First-principles data

HfNb2O6 (space group C222)
functional: revPBE
DOS within ~0.2 eV of EF: 0.606 states/eV per atom

trigonal InGa3B2Sb6 (space group P3m1)
functional: PBEsol
crystal density: 5.803 g/cm^3
average nearest-neighbor distance ⟨dNN⟩: 2.479 angstrom
a-axis length: 4.124 angstrom
unit-cell edge length c: 20.91 angstrom
average first-shell bond length around the Sb site: 2.532 angstrom

rhombohedral BiGaS3 (space group R3c), lattice fixed to that of BiInS3
functional: PBEsol
theoretical Eg (direct): 0.827 eV

tetragonal Co2ZrSi2 (space group I4/mmm), under biaxial strain of +3% in the (001) plane, other dimensions fixed
functional: r2SCAN
DOS at EF: 0.543 states/eV per atom

ZB indium(III) arsenide, under biaxial strain of +3% in the (110) plane, other dimensions fixed
functional: GFN1-xTB (tight binding)
energy relative to the unstrained structure: 17.11 meV/atom
avg. in-plane stress (+ = tension): 3.044 GPa

trigonal Mo4Cr2CN (space group P-3m1), lattice fixed to that of Ti4Cr2CN
functional: PBE
remark: doubtful
DOS within ~0.2 eV of EF: 0.904 states/eV per atom

hexagonal WSiC2 (space group P63mc)
functional: PBEsol
DOS within ~0.2 eV of EF: 0.478 states/eV per atom

rhombohedral GaAl3O6 (space group R3), -1.5% equibiaxial strain in (0001)
functional: HSE06@PBE
theoretical Eg (direct): 7.373 eV
lab value: GaAl3O6 (alloy, R-3c): band gap 7.88 eV (film, XPS energy-loss onset)

tetragonal Zn4SnSiO8 (space group I-4), lattice fixed to that of Zn4GeSiO8
functional: PBE0@PBE
theoretical Eg (direct): 4.615 eV

monoclinic In5Al3N8 (space group C2/m), -0.5% equibiaxial strain in (010)
functional: r2SCAN
maximum first-shell bond length around nitrogen: 2.340 angstrom
ε⊥ (normal to the (010) plane): 0.291 %

rhombohedral bismuth(III) telluride (space group R-3m), -1.5% equibiaxial strain in (0001)
functional: LDA
theoretical band gap: 0.2 eV
lab value: unstrained Bi2Te3 (tetradymite-type, R-3m): band gap 0.13 eV (300 K)

HfZrNi6 (space group P-6m2)
functional: MS2
DOS within ~0.2 eV of EF: 0.234 states/eV per atom

tetragonal CaFe2PAs (space group I4mm), ε_[100] = -2%, uniaxial
functional: PBEsol
volume per atom: 15 Å3/atom

2H-tungsten(IV) selenide (space group P63/mmc), ε_[0001] = -1.2%, uniaxial
functional: MACE-MPA-0+D3(BJ) (machine-learned potential)
remark: without LO-TO splitting
top zone-centre optical mode: 297 1/cm
lab value: unstrained WSe2 (P63/mmc): highest zone-centre phonon 310 cm⁻¹ (resonant Raman scattering)

CdMnSeTe (space group P3m1)
functional: MACE-MPA-0 (machine-learned potential)
remark: without LO-TO splitting
top zone-centre optical mode: 204 1/cm

trigonal CdZn3O4 (space group P3m1), ε_[0001] = +3%, uniaxial
functional: PET-OMAD-S+D3(BJ) (machine-learned potential)
energy relative to the unstrained structure: 4.962 meV/atom
σ (uniaxial, tension positive): 4.386 GPa

trigonal Au3Cu3Sn5Sb (space group P3m1)
functional: MACE-MPA-0 (machine-learned potential)
min. optical phonon freq. at Γ (imag. as negative): 27.51 1/cm

hexagonal molybdenum monoarsenide (space group P63/mmc)
functional: LDA
DOS within ~0.2 eV of EF: 0.541 states/eV per atom
average Fermi velocity: 5.008 10⁵ m/s

β-trilithium antimonide, under biaxial strain of +2.4% in the (111) plane, other dimensions fixed
functional: GLLB-SC
theoretical band gap: 1.5 eV
lab value: unstrained Li3Sb (β, Fm-3m): band gap 1.25 eV

tetragonal B3AsSb2 (space group I-4m2)
functional: PBEsol
min. optical phonon freq. at Γ (imag. as negative): 115.8 1/cm

hexagonal Eu2Re3Os (space group P63/mmc)
functional: PBE+U
magnetization M: 2.3 μB/atom

trigonal In8WSSe6 (space group P3m1)
functional: r2SCAN+rVV10
volume per atom: 28 Å3/atom

trigonal MgZnO2 (space group P3m1), ε_[11-20] = -3%, uniaxial
functional: PBEsol
theoretical Eg (direct): 1.623 eV
lab value: MgZnO2 (alloy, P63mc): band gap 4.5 eV (film)

Ni5Au7AgSb3 (space group Amm2)
functional: PBEsol
enthalpy of formation: 0.1 eV/atom